{"compound": "Fe4S2TeSe", "space_group": "P-6m2, hexagonal", "method": "DFT-PBEsol", "remark": "doubtful", "length of lattice vector a [Å]": 3.385, "c-axis length [Å]": 10.88}
{"compound": "ordered Ta0.5Nb0.5N", "space_group": "P-6m2, hexagonal", "system": "P-6m2 order with 25% unlike pairs", "method": "DFT-PBEsol", "length of lattice vector a [Å]": 2.930, "c-axis length [Å]": 5.731, "mass density [g/cm3]": 11.77, "average nearest-neighbour interatomic distance [Å]": 2.215}
{"compound": "Ni3In2Bi2", "space_group": "C2/m, monoclinic", "system": "+4.5% biaxial strain in the (100) plane", "method": "DFT-r2SCAN", "length of lattice vector a [Å]": 12.47, "b-axis lattice constant [Å]": 4.319, "c-axis length [Å]": 5.718, "mass density [g/cm3]": 9.602, "average nearest-neighbour interatomic distance [Å]": 2.616, "shortest bond length from Bi to its first coordination sphere [Å]": 2.637}
{"compound": "GdRu2Ge2", "space_group": "I4/mmm, tetragonal", "system": "+0.5% biaxial strain in the (001) plane", "observed": "unstrained GdRu2Ge2 (I4/mmm): a = 4.232, c = 9.88 Å (single crystal, 300 K, single-crystal X-ray diffraction)", "method": "DFT-PBEsol", "length of lattice vector a [Å]": 4.233, "c-axis length [Å]": 9.802, "mass density [g/cm3]": 9.543, "average nearest-neighbour interatomic distance [Å]": 2.583, "shortest bond length from Gd to its first coordination sphere [Å]": 3.238, "longest Gd–neighbour distance in the first coordination sphere [Å]": 3.621}
{"compound": "ordered Hf0.5Ti0.5N", "space_group": "C2/m, monoclinic", "method": "DFT-PBEsol", "length of lattice vector a [Å]": 10.22, "b-axis lattice constant [Å]": 3.089, "c-axis length [Å]": 5.365, "mass density [g/cm3]": 10.13, "average nearest-neighbour interatomic distance [Å]": 2.140, "angle between the a and c axes of the conventional cell [deg]": 99.92}
{"compound": "Sc2GaN3", "space_group": "Immm, orthorhombic", "system": "+1.2% uniaxial strain along [100]", "method": "DFT-PBEsol", "length of lattice vector a [Å]": 3.148, "b-axis lattice constant [Å]": 4.447, "c-axis length [Å]": 9.215, "mass density [g/cm3]": 5.191, "average nearest-neighbour interatomic distance [Å]": 2.183, "shortest bond length from Ga to its first coordination sphere [Å]": 2.173}
{"compound": "LuScSi2O7", "space_group": "C2, monoclinic", "system": "+1.2% biaxial strain in the (100) plane", "method": "DFT-PBEsol", "length of lattice vector a [Å]": 6.562, "b-axis lattice constant [Å]": 8.733, "c-axis length [Å]": 4.757, "mass density [g/cm3]": 4.845, "average nearest-neighbour interatomic distance [Å]": 1.730, "shortest bond length from Sc to its first coordination sphere [Å]": 2.104}
{"compound": "Ti3Pt3GeSi2", "space_group": "P-62m", "system": "-1% biaxial strain in the (0001) plane", "method": "DFT-r2SCAN", "length of lattice vector a [Å]": 6.368, "c-axis length [Å]": 3.854, "mass density [g/cm3]": 10.52, "average nearest-neighbour interatomic distance [Å]": 2.488, "shortest bond length from Ge to its first coordination sphere [Å]": 2.570, "longest Ge–neighbour distance in the first coordination sphere [Å]": 2.670}